First-principles data

Cs3SO4Br (space group P-43m) was studied in LDA, where its theoretical smallest direct gap equals 3.625 eV.

Within PBEsol, the Hf-Zn compound Hf$_5$Zn (space group P$\bar{6}$2m) (remark: without LO-TO splitting) is found to have a highest zone-center phonon of 150 cm⁻¹.

AcInF$_6$ (actinium indium fluoride) (space group R$\bar{3}$m) (at 8 gigapascals) was studied in PBEsol, where its theoretical smallest direct gap equals 5.205 eV.

Within PET-MAD-S 1.6 (machine-learned potential), the Cu-Al-Sn compound Cu$_4$AlSn (space group F$\bar{4}$3m) is found to have a shear modulus (Hill average) of 41.64 GPa, a Young's modulus (Hill average) of 111.1 GPa, an elastic constant C11 of 149.2 GPa, an elastic constant C12 of 93.25 GPa, an elastic constant C44 of 54.36 GPa and a Poisson's ratio (Hill average) of 0.335.

Within r²SCAN+D3(BJ)-ATM, the Au-Pd compound AuPd (space group I4$_1$/amd) (cell parameters taken from AuCu) is found to have a theoretical band gap of 0.0 eV.

Within PET-MAD-S 1.6 (machine-learned potential), Ba$_2$Sr$_2$SSe$_3$ (space group Pmmm) is found to have a volume of 33 Å³ per atom.

Within HISS, Li$_2$TlGaS$_4$ (lithium thallium gallium sulfide) (space group I$\bar{4}$) is found to have a theoretical band gap of 3.3 eV.

Within LDA, ordered Ta$_{0.5}$Nb$_{0.5}$Mo (space group Fm$\bar{3}$m) is found to have a formation energy of -0.2 eV per atom.

the Ti-Co-Ni-Al compound TiCoNiAl (space group Pmmm) was studied in LAK (remark: doubtful: it includes the strain energy of another functional's geometry), where its formation energy equals -0.4 eV per atom.

Li$_2$CaTiO$_4$ (lithium calcium titanium oxide) (space group I$\bar{4}$2m) was studied in r²SCAN+SOC, where its volume equals 11 Å³ per atom.

the Mg-Au-Ga compound Mg$_4$Au$_3$Ga (space group P4/mmm) was studied in r²SCAN+SOC, where its volume equals 18 Å³ per atom.

Within r2SCAN, ordered In$_{0.2}$Al$_{0.8}$N (space group Imm2) ((001)-plane biaxial strain: -1%) is found to have a volume of 11 Å³ per atom.

SnSi$_5$ (tin silicide) (space group Imm2) (uniaxially strained by -4.5% along [001]) was studied in r2SCAN, where its energy relative to the unstrained cell equals 15.72 meV/atom and its uniaxial stress, positive in tension equals -4.832 GPa.

Within PBEsol, tricopper germanide (space group I4/mmm) is found to have a phonon-limited resistivity at 300 K of 7 μΩ cm.

Within MACE-MPA-0 (machine-learned potential), the Zr-Au-Cu compound ZrAuCu (space group P$\bar{6}$m2) is found to have a bulk modulus of 135 GPa.

Ba$_4$Mg$_2$PdAuSn$_4$ (space group Imm2) was studied in PBEsol, where its formation energy equals -0.6 eV per atom.

Ca$_2$Sn$_2$AsP (space group P4mm) was studied in r2SCAN, where its volume equals 26 Å³ per atom.

Within DD-RSH-CAM, Cs3TaS4 (space group I-43m) (on the lattice of Tl3TaS4) is found to have a theoretical smallest direct gap of 4.495 eV.

dimagnesium silicide (space group Fm$\bar{3}$m) was studied in Hartree-Fock, where its theoretical band gap equals 4.9 eV. Experimentally, Mg2Si (Fm-3m) has a band gap of 0.77 eV (cubic).

Within r2SCAN, wurtzite magnesium telluride (+3% [11$\bar{2}$0]/[1$\bar{1}$00] shear strain) is found to have a static dielectric constant of 7. As measured, unstrained MgTe (β, wurtzite, P63mc) has a static permittivity of 6.1.

Within HISS, Li3CeBi2 (space group P-3m1) (-1.5% biaxial strain in the (10-10) plane) is found to have a theoretical band gap of 0.3 eV.

the Y-Zn-Al compound YZn$_2$Al (space group Amm2) was studied in HSE06, where its density of states within about 0.2 eV of the Fermi level equals 0.251 states/eV per atom.

anhydrous calcium sulfate (space group I4$_1$/amd) was studied in r2SCAN (remark: without LO-TO splitting), where its highest zone-center phonon equals 1119 cm⁻¹. Measurements on CaSO4 (Cmcm) find a highest zone-centre phonon of 1160 cm⁻¹ (Raman).

CaLa$_2$InN (calcium lanthanum indium nitride) (space group P4/mmm) was studied in r2SCAN (remark: doubtful), where its Drude plasma energy (along c) equals 1.579 eV.